With MACE-MPA-0 (machine-learned potential), we obtain for Al<sub>3</sub>Nb<sub>3</sub>C<sub>4</sub> (space group P3m1) a lowest Γ-point phonon frequency excluding acoustic modes (imaginary reported as negative) of -86.04 cm^-1.
With PBEsol, we obtain for Cd4CuGaO6 (space group P2/m) (at 1.5 GPa) a lattice constant a of 5.533 angstrom, a unit-cell parameter b of 3.252 angstrom, a lattice parameter c of 7.946 angstrom, a ρ of 7.895 g/cm3, an average nearest-neighbor distance of 2.140 angstrom and a shortest Ga–neighbor distance in the first coordination shell of 1.917 angstrom.
Calculations on In2GaAlP4 (space group Pmm2) with r2SCAN0 yield a theoretical smallest valence-to-conduction band gap at the same k-point of 2.945 eV.
Calculations on a two-dimensional (2D) nanosheet of SnCuO<sub>2</sub> (uniaxially strained by -1.6% along a shortest lattice vector) with PBEsol yield an average nearest-neighbor distance of 1.991 angstrom, a z<sub>max</sub> − z<sub>min</sub> of the atomic positions of 1.540 angstrom, a shortest O–neighbor distance in the first coordination shell of 1.902 angstrom, a distance from oxygen to the furthest atom in its first coordination sphere of 1.938 angstrom and an in-plane transverse strain of 0.771 %.
With PET-OMat-S (machine-learned potential), we obtain for InGaAlP<sub>3</sub> (space group Cm) (+1.5% (100) biaxial strain) a V/N of 23.0 Å3/atom.
Calculations on wurtzite boron phosphide (+1% (0001) biaxial strain) with LDA yield a theoretical electronic band gap of 1.00 eV. In experiments on unstrained BP (F-43m), the band gap is 2.0 eV (300 K).
Calculations on face-centered cubic niobium with PBE (remark: doubtful: the cell is unstable against strain in DFT) yield an elastic tensor component C<sub>11</sub> of -17.53 GPa, an elastic tensor component C<sub>12</sub> of 255.6 GPa and an elastic tensor component C<sub>44</sub> of -51.60 GPa.
With MACE-MPA-0+D3(BJ) (machine-learned potential), we obtain for Ga4TeSe2S (space group P3m1) an elastic tensor component C<sub>44</sub> of 9.90 GPa and a Poisson's ratio ν<sub>H</sub> in the Hill approximation of 0.270.
Calculations on lonsdaleite (carbon) (space group P6<sub>3</sub>/mmc) (+0.8% (0001) biaxial strain) with PBE yield a hole eff. mass (directional harmonic avg.) of 0.459 m_0, a total energy per atom referenced to zero strain of 2.744 meV/atom and a mean in-plane normal stress in the tension-positive convention of 9.876 GPa. Measurements on unstrained C (diamond, Fd-3m) find a hole mass of 0.75 m_e (298 K).
Calculations on NbSi3C2Ge2 (space group P3m1) with LDA yield a V/N of 14.2 Å3/atom.
Calculations on PbSe (space group Fm-3m) (on the lattice of BaSe) with PBE yield a modulus of rigidity (Hill average) of 15.32 GPa, a Young's modulus (Voigt–Reuss–Hill average) of 34.13 GPa, an elastic tensor component C<sub>11</sub> of 32.65 GPa, an elastic tensor component C<sub>12</sub> of 5.76 GPa, an elastic tensor component C<sub>44</sub> of 16.72 GPa and a Poisson's ratio ν<sub>H</sub> in the Hill approximation of 0.114. Experiment gives unstrained PbSe (rock salt, Fm-3m) a shear modulus of 25.3 GPa (ultrasonic sound velocity), a Young's modulus of 65.2 GPa (ultrasonic sound velocity) and a Poisson's ratio of 0.29 (ultrasonic sound velocity).
Calculations on Au<sub>2</sub>Cu<sub>2</sub>In<sub>3</sub>Sn (space group Pmm2) (+2% (010) biaxial strain) with PBE yield a V/N of 20.6 Å3/atom.
Calculations on titanium diboride (space group P6/mmm) (in the HfB<sub>2</sub> lattice) with PBEsol yield an average nearest-neighbor distance of 2.037 angstrom and an average distance from the Ti site to its 12 nearest neighbors of 2.499 angstrom.
With PBE+D3(BJ), we obtain for Bi4Te3SSe2 (space group Pm) (-2% uniaxial strain along [001]) a V/N of 30.2 Å3/atom.
Calculations on zinc-blende aluminum arsenide (space group F-43m) (-2% (001) biaxial strain) with MACE-MPA-0 (machine-learned potential) yield a V/N of 23.0 Å3/atom. Experiment gives unstrained AlAs (F-43m) a volume of 22.67 Å³/atom (diffraction).
Calculations on Sr2ZrHfO6 (space group P4/mmm) with PBE yield a lowest Γ-point phonon frequency excluding acoustic modes (imaginary reported as negative) of -155.0 cm^-1, an ε<sub>∞</sub> (isotropic average) of 4.474, an isotropically averaged refractive index n(λ → ∞) of 2.115 and an optical birefringence (extraordinary minus ordinary) of 0.001.